ZrSn3S8 [R-3m], Sb substituting for S (next to 2 Sn and 1 Zr), 3.12% Sb / PBEsol (remark: doubtful) / net spin moment of the cell 0.496 μB / largest spin moment on one atom 0.130 μB
Nb2MoSi6 [C222], Ta substituting for Nb, 12.5% Ta / r²SCAN / density of states within about 0.4 eV of the Fermi level 0.292 states/eV per atom
β-Sn3N4 / PBE (remark: doubtful) / elastic constant C44 33.27 GPa / Poisson's ratio (Hill average) 0.352 / Vickers hardness (empirical estimate) 5.228 GPa / longitudinal speed of sound in a polycrystal 5.154 km/s / transverse speed of sound in a polycrystal 2.465 km/s / elastic Debye temperature 320.0 K; vs lab value: Sn3N4 (Fd-3m): nanoindentation hardness = 13 GPa (polycrystal, load 0.003 N, nanoindentation)
monoclinic MnVSi2 [P2_1] / LDA / density of states within about 0.2 eV of the Fermi level 0.907 states/eV per atom / spin polarisation near the Fermi level 0.91 % / largest spin moment on one atom 0.445 μB
monoclinic InAl2GaO6 [Cm] / PBE / energy of mixing from InGa3O6 and InAl3O6 in the Cm structure -0.581 meV/atom
TiPtSe2Te2, free-standing 2D crystal / rSCAN (remark: doubtful) / electron affinity 4.64 eV
tetragonal Cd2ZnTe3 [I-4m2] / PBE0 / calculated widest gap near the Fermi level 2.503 eV / calculated gap between filled and empty levels 2.503 eV
trigonal ordered Cs0.5Li1.5S [P-3m1] / PBE / formation energy -1.04 eV/atom
tetragonal CuH2(100) [P4_2/mnm], film 12.5 angstroms in thickness / MS2 / density of states within about 0.2 eV of the Fermi level 0.145 states/eV per atom
tetragonal AuTl2(101) [I4/mcm], film 11.4 angstroms in thickness / PBE / surface energy 0.26 J/m2
monoclinic MgCdZn4O6 [Cm], neutral Zn-site vacancy (VZn) (site 3 of 4), 36-atom supercell / PBE / net spin moment of the cell 1.909 μB / largest spin moment on one atom 0.268 μB
trigonal NbWS3Te [P3m1], Te-site I (ITe), biaxially strained by +0.8% in the ordered crystal's own (0001) plane, 1 out of 4 / MACE-MPA-0 (machine-learned potential) (remark: doubtful: it includes the strain energy of another functional's geometry) / substitution energy 0.92 eV
cubic Ba2ZrTiO6 [Fm-3m], neutral Zr-site vacancy (VZr), 40-atom supercell / PBEsol / mean outward shift of the defect site's first shell of neighbours 0.110 Å / largest shift of a host atom 0.135 Å
PbSe [Cmcm], sheet, 4 layers / HSEsol / ionization energy 4.88 eV
rhombohedral MgGeN2(11-20) [R3m], film 8.0 angstroms in thickness / PBEsol / mean distance to the nearest neighbour 1.857 Å / distance between the film's outermost nuclei 6.896 Å / shortest distance between two atoms 1.727 Å
monoclinic HfVS4 [P2/m] / LDA / density of states within about 0.2 eV of the Fermi level 0.590 states/eV per atom / spin polarisation near the Fermi level 51.31 % / largest spin moment on one atom 0.771 μB